Simulation summary

rVV10 run on Au4H4SeS3 in Cm, no. 8, (100) biaxial strain, ε = -0.8% finished: E(ε) − E(0) = 0.145 meV/atom, average in-plane stress (tensile positive) = -0.152 GPa
r2SCAN-L run on AuRhS2 in R-3m finished: average electron effective mass = 0.36 m0
rVV10 run on YBr2Cl in P1, no. 1, cell parameters taken from ScBr2Cl (remark: without LO-TO splitting) finished: highest Γ-point phonon frequency = 278 cm⁻¹
optPBE-vdW run on Sc2NiAl8 in P4/mmm, no. 123 finished: volume = 16.8 Å3/atom
LAK run on RuNiMgGa in F-43m, no. 216 finished: heat of formation = -0.29 eV/atom
hybrid DFT (HSE06) run on Fe2Pd4CuPt in Cmmm, no. 65 finished: net magnetic moment μ = 1.04 Bohr magnetons per atom
DD-r2SCANH+SOC run on chalcopyrite ZnSnP2, +2.4% (100) biaxial strain, out-of-plane dimension fixed finished: computed direct gap Eg,dir = 1.346 eV [measured: unstrained ZnSnP2 (I-42d): band gap = 1.45 eV (298 K)]
DFT (PBEsol) run on InAlP2 in P-4m2, +3% biaxial strain in the (100) plane (remark: without LO-TO splitting) finished: highest Γ-point phonon frequency = 409 cm⁻¹
HISS run on BaCuGa in P-6m2, no. 187, cell parameters taken from BaPdGa finished: electronic DOS in a window of about ±0.2 eV centered on the Fermi energy = 0.777 states/eV per atom, average vF = 4.453 10⁵ m/s
DFT (PBEsol) run on CsBeBrCl2 in Cc, +1.2% uniaxial strain along [100] finished: E(ε) − E(0) = 0.228 meV/atom, stress along the uniaxial loading direction (positive for tension) = 0.194 GPa
CAM-B3LYP run on LuGe2NbO8 in I-4, no. 82 finished: min. optical phonon freq. at Γ (imag. as negative) = 152.9 cm⁻¹
DFT (r2SCAN) run on InAl3N2As2 in P3m1, no. 156 finished: heat of formation = -0.53 eV/atom
EAM (force field) run on Ti4NiCu in P4/mmm, no. 123 (remark: doubtful: it relaxed to a cell whose proportions differ from the given one's by over 8%) finished: min. optical phonon freq. at Γ (imag. as negative) = 114.3 cm⁻¹
DFT (LDA) run on GeHgSe2 in R3m, no. 160, cell parameters taken from SnHgSe2 finished: min. optical phonon freq. at Γ (imag. as negative) = 29.27 cm⁻¹
DFT (LDA) run on Cu6In2N in Fm-3m, no. 225 finished: heat of formation = 0.15 eV/atom
hybrid DFT (HSE06) run on Cd2Hg2ZnS5 in I-4m2, no. 119 finished: heat of formation = -0.60 eV/atom
DFT (PBEsol) run on AgCuAl4 in P4/mmm, no. 123 finished: volume = 17.0 Å3/atom
DFT (PBEsol) run on CsKAuP in Ama2 finished: volume = 30.8 Å3/atom
DFT (r2SCAN) run on rhombohedral double perovskite Ba2BiSbO6, cell parameters taken from Sr2BiSbO6 finished: min. optical phonon freq. at Γ (imag. as negative) = 59.24 cm⁻¹
AM05 run on CsCuSe in Cmcm, no. 63 (remark: doubtful: it relaxed to a cell whose proportions differ from the given one's by over 8%) finished: heat of formation = -0.60 eV/atom
DFT (PBEsol) run on K2Li2TiSe4 in C222 finished: speed of sound (shear waves, polycrystal) = 1.623 km s⁻¹, Debye temperature from elastic constants = 181.6 K
DFT (PBEsol) run on SnZrICl5 in P1, no. 1 finished: volume = 30.0 Å3/atom
TPSS run on CaAuMgSi2 in I-4m2, no. 119 finished: volume = 19.4 Å3/atom
SevenNet-l3i5 (machine-learned potential) run on NbNi2Si3 in P-4m2, no. 115 finished: min. optical phonon freq. at Γ (imag. as negative) = 127.6 cm⁻¹
DFT (r2SCAN) run on Fe3CoSn8 in P422, no. 89 (remark: not the ground state) finished: electronic DOS in a window of about ±0.4 eV centered on the Fermi energy = 0.496 states/eV per atom, spin polarization near the Fermi level = -16.33 %, maximum zone-centre phonon frequency ω_max of the modelled cell = 193.4 cm⁻¹, largest local spin magnetic moment μ_spin = 2.564 μ_B, alloy formation enthalpy from the I4/mcm parent compounds FeSn2 and CoSn2 = 3.909 meV/atom
LAK run on TaVN in P-3m1 finished: electronic DOS in a window of about ±0.2 eV centered on the Fermi energy = 0.610 states/eV per atom
r2SCAN+rVV10 run on CoNi3 in I4/mmm finished: net magnetic moment μ = 0.99 Bohr magnetons per atom [measured: CoNi3 (alloy, Fm-3m): saturation moment per atom = 0.9625 μB (magnetic induction)]
DFT (r2SCAN) run on Al2NP in Pmn2_1, no. 31, (001) biaxial strain, ε = +3% finished: E(ε) − E(0) = 23.83 meV/atom, average in-plane stress (tensile positive) = 8.354 GPa
AFQMC run on SrAl2S4 in I422, no. 97 finished: cohesive energy Ec = 4.707 eV/atom
DFT (r2SCAN) run on BaTiO3 in Amm2, no. 38, under +1.5% shear between [001] and [010] finished: E(ε) − E(0) = 0.171 meV/atom, shearing stress = 0.280 GPa
DFT (PBEsol) run on Mg2Cd3Te5 in I-4m2, no. 119, [100] axis strained uniaxially by +2.4% (remark: without LO-TO splitting) finished: highest Γ-point phonon frequency = 268 cm⁻¹
DFT (PBEsol) run on KTlPb2Cl6 in R3, no. 146, (10-10) biaxial strain, ε = +2% finished: ε(0) = 18.2